- SnSSe (R3m): HSE06+D3(BJ) (remark: doubtful: it relaxed to a cell whose proportions differ from the given one's by over 8%) calculated min. direct gap 0.725 eV
- tantalum niobium molybdenum sulfide (TaNbMoS6) (Cm): LDA atomic volume 18.0 Å³ per atom
- cesium silver bismuth chloride (Cs2AgBiCl6) (P4/mmm), P4/mmm configuration, 33% heteroatomic pairs: PET-MAD-S 1.6+D3(BJ) (machine-learned potential) atomic volume 31.9 Å³ per atom; vs measured: Cs2AgBiCl6 (Fm-3m): volume = 31.43 Å³/atom (293 K, diffraction)
- barium silver sodium selenide (BaAgNaSe2) (Cmme): SevenNet-l3i5+D3(BJ) (machine-learned potential) formation energy from the elements -1.07 eV per atom
- Al5Ga2P6As (R3m): PBEsol atomic volume 20.7 Å³ per atom
- Ag4Au5Pd (P2/m): r2SCAN ⟨dNN⟩ (Pd site, 12-fold coordination) 2.869 Å
- ZrRuFeSn (P42/mmc): SevenNet-l3i5 (machine-learned potential) atomic volume 16.4 Å³ per atom
- tantalum platinum selenide (TaPt4Se10) (C2/m): r2SCAN+rVV10 unit-cell edge length a 13.07 Å, cell parameter along the b axis 3.685 Å, c lattice constant 13.91 Å, theoretical density 8.710 g cm⁻³, mean distance to the closest neighbouring atom 2.527 Å, ∠(a, c) of the conventional cell 94.97 deg
- intermetallic SrIn (R-3m), relaxed from R-3m: PET-OMAD-S (machine-learned potential) C44 27.78 GPa, Poisson's ratio νH in the Hill approximation 0.200, vL (polycrystal) 3.332 km s⁻¹, aggregate shear-wave velocity VS 2.041 km s⁻¹, Debye temperature derived from elastic moduli 204.8 K
- vanadium niobium oxide (VNbO5) (P4/nmm): TPSS (remark: doubtful) conduction-band effective mass 1.41 m0
- intermetallic Co7Au (Fm-3m), with the lattice vectors of Co7Cu: revTPSS net magnetization 1.46 Bohr magnetons per atom
- Sn3Si5C8 (P3m1), at 1 GPa: SOGGA calculated E_gap 0.00 eV
- Y2O2Te (I4/mmm): r2SCAN lowest zone-center optical phonon frequency (negative if imaginary) 66.36 1/cm, average high-frequency dielectric constant 6.297, direction-averaged n(0) 2.509
- In3PAs2 (P-3m1): GFN1-xTB (tight binding) (remark: without LO-TO splitting) maximum zone-center phonon frequency (no LO-TO splitting) 293 1/cm
- lanthanum vanadium oxide (LaV2O6) (C2/m), biaxially strained by +3% in the (010) plane: PBEsol unit-cell edge length a 11.06 Å, cell parameter along the b axis 3.771 Å, c lattice constant 7.093 Å, theoretical density 3.914 g cm⁻³, mean distance to the closest neighbouring atom 1.818 Å, minimum first-shell coordination distance d_min of V 1.647 Å
- Fe2PtPd3Rh2 (Pmmm): PET-OMat-S (machine-learned potential) atomic volume 14.4 Å³ per atom
- intermetallic In2CoNiSn2 (R3m): BEEF-vdW near-Fermi-level density of states (DOS, window half-width ≈ 0.2 eV) 0.644 states/eV per atom
- VNbWRu3 (P4mm): r2SCAN calculated E_gap 0.00 eV
- lanthanum tantalum oxide (LaTaO4) (Pbca), biaxially strained by -2.4% in the (001) plane: PBEsol atomic volume 13.4 Å³ per atom; vs measured: unstrained LaTaO4 (Pbca): volume = 13.66 Å³/atom (diffraction)
- barium lead oxide (BaPb3O4) (Cmmm): r2SCAN theoretical density 9.182 g cm⁻³, mean distance to the closest neighbouring atom 2.640 Å, unit-cell edge length a 7.489 Å, cell parameter along the b axis 10.58 Å, c lattice constant 3.755 Å, ⟨dNN⟩ (Pb site, 6-fold coordination) 2.645 Å
- Rb2Al2BiAsH2 (Pm), -1.6% uniaxial strain along [010]: HSE06 unit-cell edge length a 7.026 Å, cell parameter along the b axis 12.71 Å, c lattice constant 7.424 Å, theoretical density 4.098 g cm⁻³, mean distance to the closest neighbouring atom 2.173 Å, minimum first-shell coordination distance d_min of Al 1.657 Å
- C6H2Cl2N2O (P212121), with the lattice vectors of C6H2Br2N2O: rVV10 (remark: doubtful) orientationally averaged effective hole mass (harmonic average) 8.904 m0
- TiNi4Al3 (I4/mmm): MACE-MPA-0 (machine-learned potential) lowest zone-center optical phonon frequency (negative if imaginary) 119.1 1/cm
- CClN (Pmmn): r2SCAN+D3(BJ) (remark: doubtful) orientationally averaged effective hole mass (harmonic average) 4.475 m0
- TeAsI (P21/m), biaxially strained by +1.2% in the (100) plane: GW (G₀W₀@r2SCAN) calculated min. direct gap 1.433 eV
- Ag2CuAlTe4 (I-4): TM near-Fermi-level density of states (DOS, window half-width ≈ 0.2 eV) 0.704 states/eV per atom
- cesium molybdenum bromide (CsMoBr6) (R-3m): MS0 (remark: doubtful) conduction-band effective mass 1.68 m0
- AuP3O8 (C2/m): r2SCAN (remark: doubtful: two programs disagree under PBEsol) orientationally averaged effective hole mass (harmonic average) 5.789 m0
- aluminum antimonide (AlSb) (R-3m), external pressure of 6 GPa: WC near-Fermi-level density of states (DOS, window half-width ≈ 0.2 eV) 0.500 states/eV per atom, Fermi-surface average of vF 14.19 10⁵ m/s
- Nb3MoC2N2 (P3m1): SCAN formation energy from the elements -0.78 eV per atom
- Sc2SiO5 (Pnma): MACE-MPA-0 (machine-learned potential) bulk elastic modulus 123 GPa
- C32H26P2O4 (P-1): rVV10 (remark: doubtful) orientationally averaged effective hole mass (harmonic average) 8.049 m0